Computed values

B2 RhAl by DFT-PBEsol => theoretical density 8.211 g/cm3, average nearest-neighbor distance ⟨dNN⟩ 2.574 Å, unit-cell parameter a 2.973 Å, ⟨d⟩ from the Rh site to its 8 NNs 2.574 Å; vs lab value: density = 8.1 g/cm³ (X-ray), a = 2.99 Å (CsCl type)
InNbCSn (P3m1), at 0.5 GPa by DFT-r2SCAN => average DOS within approximately ±0.2 eV of the Fermi level 0.430 states/eV per atom, average vF 3.770 10⁵ m/s
layered LiCoO2 by DFT (LDA) (remark: without LO-TO splitting) => ω_max(Γ) 604 cm^-1; vs lab value: highest zone-centre phonon = 594 cm⁻¹ (powder, Raman mapping)
LaFeSi (P4/nmm) by DFT-PBEsol => lowest q = 0 optical phonon frequency ν_opt (minus sign if imaginary) 97.84 cm^-1